r2SCAN meta-GGA run on FeTi2Ga2 (space group P4/mbm), +3% biaxial strain in the (001) plane finished: net magnetization = 0.26 μB per atom
GGA-PBEsol run on Pb3Ni2O5 (space group Cmmm) finished: net magnetization = 0.06 μB per atom
optB86b-vdW run on rhombohedral MgNiSn₂O₆ (space group R3) finished: net magnetization = 0.20 μB per atom
r2SCAN meta-GGA run on Mn5FePt2Ni8 (space group P-1) finished: net magnetization = 1.79 μB per atom
r2SCAN meta-GGA run on TiFe2In (space group P4/mmm) (remark: doubtful: it relaxed to a cell whose proportions differ from the given one's by over 8%) finished: net magnetization = 0.90 μB per atom
DFT-LDA run on trigonal CdNi₂Br₆ (space group P3̄1m) finished: net magnetization = 0.44 μB per atom
SCAN run on monoclinic VNbO₄ (space group P2₁/m) finished: net magnetization = 0.33 μB per atom
DFT-LDA run on NbMoRuCo (space group F-43m) finished: net magnetization = 0.06 μB per atom
GGA-PBEsol run on trigonal TiMoNbO₆ (space group P3̄1c) (remark: not the ground state) finished: net magnetization = 0.28 μB per atom
GGA-PBEsol run on triclinic UNi₂P₂O₁₀ (space group P1̄) finished: net magnetization = 0.00 μB per atom
r2SCAN meta-GGA run on monoclinic MnRuPt₂Ni₂ (space group P2/m) finished: net magnetization = 0.00 μB per atom
HSEsol run on inverse Heusler Mn₂CoAl (space group F4̄3m) (remark: doubtful) finished: net magnetization = 0.50 μB per atom [experiment: saturation moment per atom = 0.5 μB (polycrystal, 5 K, SQUID magnetometry)]
r2SCAN meta-GGA run on cubic Cs₂KRuC₆N₆ (space group Fm3̄m) finished: net magnetization = 0.06 μB per atom
r2SCAN meta-GGA run on tetragonal Mn₄Ni₅ (space group I4/mmm) (remark: not the ground state) finished: net magnetization = 2.02 μB per atom
GGA-PBEsol run on tetragonal Y₂FeAu (space group P4/mmm), under biaxial strain of +1.5% in the (001) plane (remark: doubtful) finished: net magnetization = 0.30 μB per atom
BEEF-vdW run on tetragonal Gd₄BiSbS₄ (space group P4/mmm) finished: net magnetization = 2.76 μB per atom
vdW-DF-cx run on NiCN2 (space group P63/mmc), on the lattice of PbCN2 finished: net magnetization = 0.47 μB per atom
GGA-PBEsol run on RbFeF6 (space group R-3m), spins parallel finished: net magnetization = 0.38 μB per atom
r2SCAN meta-GGA run on rhombohedral WCu₂Co (space group R3̄m) finished: net magnetization = 0.44 μB per atom
HSE12 run on triclinic FeCo₃Pd (space group P1̄), P1̄ ordering, 75% unlike pairs finished: net magnetization = 1.88 μB per atom
GGA-PBEsol run on RuPt2AgCu4 (space group R-3m) finished: net magnetization = 0.24 μB per atom
HSE06 hybrid DFT run on orthorhombic Fe₂Co (space group Cmcm) finished: net magnetization = 2.47 μB per atom
vdW-DF2 run on orthorhombic Re₁₃Fe₃ (space group Amm2) finished: net magnetization = 0.13 μB per atom
r2SCAN meta-GGA run on hexagonal MnCN₂ (space group P6̄m2), at the lattice parameters of FeCN₂ finished: net magnetization = 0.00 μB per atom
PBEsol+U run on tetragonal CsKMnCl₄Br₂ (space group I4̄m2) finished: net magnetization = 0.33 μB per atom
HISS run on orthorhombic Co₃Zn₂B₂ (space group Cmmm), AFM stacking of FM (001) layers (remark: doubtful: the cell isn't fully relaxed) finished: net magnetization = 0.00 μB per atom
HSE12s run on CoPtPdCu (space group F-43m) finished: net magnetization = 0.64 μB per atom
PBEsol+SOC run on tetragonal UBiTe (space group P4/nmm), under biaxial strain of +2% in the (001) plane finished: net magnetization = 0.74 μB per atom [experiment: unstrained UBiTe (P4/nmm): saturation moment per atom = 0.7333 μB (single crystal, along c, 2 K, VSM magnetisation against field)]
DFT-LDA run on trigonal Rh₇Ni₂ (space group P3̄1m) finished: net magnetization = 0.00 μB per atom
GGA-PBEsol run on tetragonal HgCoC₄N₄Se₄ (space group I4̄), under biaxial strain of +1.6% in the (001) plane (remark: doubtful: it relaxed to a cell whose proportions differ from the given one's by over 8%) finished: net magnetization = 0.21 μB per atom
DFT-LDA run on cubic Mn₃Pt (space group Pm3̄n), parallel spin alignment finished: net magnetization = 0.29 μB per atom
DFT-LDA run on trigonal RbCrTeO₆ (space group P312), under 5 GPa pressure finished: net magnetization = 0.11 μB per atom